formula, symmetry, system, method, remark, V/N [Å³ per atom], experiment
MgV2O6, C2/m, -, DFT-PBEsol, -, 13.2, volume = 11.28 Å³/atom (diffraction)
MnP-type nickel monosilicide, -, -0.5% biaxial strain in the (100) plane, DFT-PBE, -, 12.1, unstrained NiSi (Pnma): volume = 12.09 Å³/atom (diffraction)
actinium mononitride, "P6_3mc, No. 186", -0.75% biaxial strain in the (0001) plane, DFT-r2SCAN, -, 24.9, -
Mo2S2SeTe, "P3m1, No. 156", -1% uniaxial strain along [0001], PET-MAD-S 1.6+D3(BJ) (machine-learned potential), -, 19.9, -
sodium cuprate(III), "Cmcm, No. 63", -, DFT-r2SCAN, -, 12.8, NaCuO2 (C2/m): volume = 11.45 Å³/atom (diffraction)
Ca-Au compound Ca3Au8, "Im-3m, No. 229", at 4.5 GPa, DFT-PBEsol, -, 20.7, -
Li2AuGa, F-43m, -, PET-OMAD-S (machine-learned potential), -, 14.4, volume = 14.81 Å³/atom (diffraction)
GeSi3C3Sn, Pmm2, -3% uniaxial strain along [100], PET-MAD-S 1.6 (machine-learned potential), -, 13.3, -
copper silver sulfide, "Cmcm, No. 63", -2.4% biaxial strain in the (010) plane, PET-OMAD-S+D3(BJ) (machine-learned potential), doubtful: it relaxed to a cell whose proportions differ from the given one's by over 8%, 15.7, unstrained AgCuS (Cmcm): volume = 18.00 Å³/atom (diffraction)
Ti-Co-Al compound TiCo2Al, "P4/mmm, No. 123", -, DFT-PBE, -, 12.4, -
MoPt2-type VNi2, -, -, PET-OMat-S (machine-learned potential), -, 11.4, volume = 11.57 Å³/atom (diffraction)
wurtzite zinc(II) oxide, "P6_3mc, No. 186", -0.8% biaxial strain in the (0001) plane, DFT-PBEsol, -, 11.7, "unstrained ZnO (P63mc): volume = 11.90 Å³/atom (293 K, diffraction)"
ScInN2, R-3m, +1.2% uniaxial strain along [1-100], DFT-PBE, -, 12.4, -
Ta4VN5, P-6m2, -, DFT-PBEsol, -, 10.3, -
ZnTe, F-43m, +3.6% biaxial strain in the (001) plane, PET-OMAD-S (machine-learned potential), -, 28.8, unstrained ZnTe (F-43m): volume = 28.08 Å³/atom (diffraction)
Ga2Al2N3P, "P3m1, No. 156", -, PET-OMat-S (machine-learned potential), -, 13.1, -
zirconium tin hafnium oxide (ZrSn2HfO8), "I-4, No. 82", -, DFT-PBE, -, 11.7, -
WC-type vanadium mononitride, -, -, DFT (LDA), -, 8.2, VN (Fm-3m): volume = 8.77 Å³/atom (diffraction)
tetragonal bismuthyl iodide, "P4/nmm, No. 129", -, PBE+D3(BJ), -, 24.3, volume = 24.16 Å³/atom (diffraction)
Au-Cu-Sn compound Au3Cu3Sn2, "Pmm2, No. 25", -, MACE-MPA-0 (machine-learned potential), -, 17.8, -
Ge3Si2C, "Imm2, No. 44", -, GFN1-xTB (tight binding), -, 19.0, -
Ni4MnCu3, I4/mmm, +1.5% biaxial strain in the (001) plane, MACE-MPA-0 (machine-learned potential), -, 11.8, -
Co-Pd-Ni compound CoPd2Ni3, "C2, No. 5", -3% uniaxial strain along [001], DFT-PBEsol, -, 11.9, -
Cu-Ga-Al compound Cu2GaAl3, "Pmmm, No. 47", -, PBE+D3(BJ), -, 15.8, -
mercuric telluride, "P3_221, No. 154", +1% biaxial strain in the (0001) plane, DFT-PBEsol, -, 29.5, unstrained HgTe (F-43m): volume = 34.01 Å³/atom (diffraction)
MoCrO4, Cmm2, -1% uniaxial strain along [100], MACE-MPA-0 (machine-learned potential), doubtful: it relaxed to a cell whose proportions differ from the given one's by over 8%, 11.1, -
zirconium tin oxide (ZrSnO4), "Cmmm, No. 65", -, SevenNet-0 (machine-learned potential), -, 13.0, -
Mn2PAs, "Pmc2_1, No. 26", -0.75% biaxial strain in the (001) plane, DFT-PBE, -, 13.0, -
ruthenium boride (Ru7B3), "P6_3mc, No. 186", -, DFT-r2SCAN, -, 11.4, volume = 11.37 Å³/atom (diffraction)
Nb-Ru compound NbRu, "P4/mmm, No. 123", -, PET-OMat-S (machine-learned potential), -, 16.1, volume = 15.21 Å³/atom (diffraction)
Ru-Pt-Ag-Al compound RuPtAgAl, "P4/nmm, No. 129", -, PET-OMat-S (machine-learned potential), -, 15.2, -
magnesium tin oxide (MgSnO2), "Imma, No. 74", at 8 GPa, rev-vdW-DF2, -, 14.5, -